HF with added CF₃CO₂H (20000 Pa, 135 °C) was studied in B3LYP-D3(BJ) (remark: the pressure is the additive's, beside 1,000 Pa of HF), where its saddle-point energy with the helper on the nitride surface equals -0.46 eV.
A (0001) slab of AlBe₃C₃Sc (R3m, rhombohedral) was studied in r2SCAN (remark: may be polar), where its surface energy equals 1.62 J m⁻².
CaNi₄Zn₂ (P4₂/mnm, tetragonal) was studied in PBE, where its net spin moment equals 0.00 μ_B/atom.
Br₄Ca₁₁Te₉ (C2/m, monoclinic) was studied in HSE06, where its calculated direct gap E_g^dir equals 2.68 eV.
A (100) slab of H₃NiPr (Cmcm, orthorhombic) (spin-restricted) was studied in r2SCAN, where its surface energy equals 1.10 J m⁻².
Within r2SCAN, stannous fluoride (Fm3̄m, cubic) is found to have a bulk elastic modulus of 79 GPa. Experiment gives SnF2 (monoclinic, C2/c) a bulk modulus of 17.19 GPa (single crystal, 293 K, adiabatic, Hill average of single-crystal constants, ultrasonic pulse).
Within r2SCAN, Ni₃P₄Ru₃Sc (P6̄, hexagonal) is found to have a calculated E_g of 0.00 eV.
Within Tsu-Esaki tunnelling with the PBEsol/HSE06 barrier and PBEsol band mass, the TiN/2.75 nm HfO₂/0.4 nm SiO₂ gate stack (cap plane: 1 Sc, O-plane vacancies: 3, contact-plane vacancies: 4) is found to have a log₁₀ J_g of -5.20 A/cm².
aluminum-doped 4H-SiC with a doping concentration of 10^19 cm⁻³, grown at 2200 °C, an anion share of 1 and a hydrogen pressure of 10^−1 bar was studied in VASP (PBEsol with hybrid band edges) (remark: hydrogen from H2 or its compound with the anion, whichever gives it the lower chemical potential), where its log₁₀(p/cm⁻³) equals 16.63, its acceptor ionization energy equals 0.354 eV, its log10 of the compensating charge concentration in cm⁻³ equals 15.56 and its μ − μ_sat equals -1.12 eV.
Within r2SCAN, CuLuO₂ (R3̄m, rhombohedral) is found to have a formation enthalpy of -2.56 eV/atom.
WS₂ with Ta impurities at 10^20.7 cm⁻³, grown at 1100 °C under conditions corresponding to 0.7 on a scale from anion-poor (0) to anion-rich (1) was studied in VASP (PBEsol), where its log₁₀(p/cm⁻³) equals 20.70, its log₁₀ of the solubility C_sol in cm⁻³ equals 20.97 and its μ − μ_sat equals -0.230 eV.
AgLaTe₂ (P3m1, trigonal) was studied in r²SCAN+rVV10, where its net spin moment equals 0.00 μ_B/atom.
A (112̄0) slab of FNO₂Th₂ (R3m, rhombohedral) was studied in HSE06, with the vacuum from r²SCAN, where its ionization potential from the HSE06 hybrid functional equals 4.59 eV and its EA (HSE06) equals 0.05 eV.
Within a Pourbaix diagram (r²SCAN, with tabulated energies of ions and oxides), B₄IrOs₃ (Amm2, orthorhombic) (pH: 7) is found to have a thermodynamic driving force for aqueous decomposition at pH 7 and a potential of 0 V of 1.27 eV/atom, a dissolved plus gaseous atom fraction on an O- and H-free basis (pH = 7, E = 0 V) of 50 % and a V(O-containing solid products)/V(parent) at pH 7, E = 0 V of 0.0.
Within r2SCAN, GeLiRu (Cmcm, orthorhombic) is found to have a formation enthalpy of -0.31 eV/atom.
Within r2SCAN, NdSiTc (Pnma, orthorhombic) is found to have a formation enthalpy of -0.51 eV/atom.
Within VASP (PBEsol with hybrid band edges), boron-doped germanium grown at 450 °C with a dopant concentration of 10^20.21 cm⁻³ (remark: an upper limit) is found to have a log10 of the compensating charge concentration in cm⁻³ of 12.
The (001) surface of BaRh2B2 (I4/mmm) (another cut) was studied in r2SCAN, where its surface energy equals 1.16 J m⁻².
Within r2SCAN, a (210) slab of HfIrPt (Pnma, orthorhombic) is found to have an electron work function of 4.64 eV.
Cs₃Li₂O₁₀Tl₅ (P3m1, trigonal) was studied in r2SCAN, where its formation enthalpy equals -1.10 eV/atom.
Within our DFT code (LDA), the TiC gate on 2.5 nm HfO₂ with a 0.4 nm SiO₂ interfacial layer and 3 N in the oxygen plane is found to have a V_GS(th) of -0.141 V, a log₁₀ J_g of -3.26 A/cm², a metal gate EWF of 4.06 eV and a work per unit area to separate the interface into two free surfaces of 7.62 J m⁻².
Within PBE, the (10-12) surface of KAuGe (P63/mmc) is found to have an electron work function of 3.29 eV.
BaMg3PbBiF (P4/nmm) was studied in r2SCAN, where its V/N equals 26.7 Å^3/atom.
S₄SiSr₂ (P2₁/m, monoclinic) was studied in r2SCAN, where its formation enthalpy equals -1.82 eV/atom.